Crystal, Symmetry, System, experiment, Theory, V/N [A^3/atom]
AgCuAl2, P-3m1, -, -, DFT-PBE, 17.6
cubic fluorite SnO2, -, -, SnO2 (P42/mnm): volume 11.92 Å³/atom (diffraction), SevenNet-l3i5 (machine-learned potential), 11.3
Ag2InVO5, #99, -, -, PET-OMAD-S (machine-learned potential), 13.1
Zr3Se2S4, #2, -, -, r2SCAN+D3(BJ), 23.8
tetragonal CsPbI3, -, biaxially strained by +1% in the (001) plane, "unstrained CsPbI3 (Pnma): volume 44.51 Å³/atom (295 K, diffraction)", DFT-PBE, 51.6
YLuTa2O8, #5, -, -, DFT-PBEsol, 11.9
InGaAsSb, #25, -, -, DFT-PBEsol, 28.4
TiTaNb5Ru7, #38, uniaxially strained by -2% along [100], -, DFT-PBE, 15.7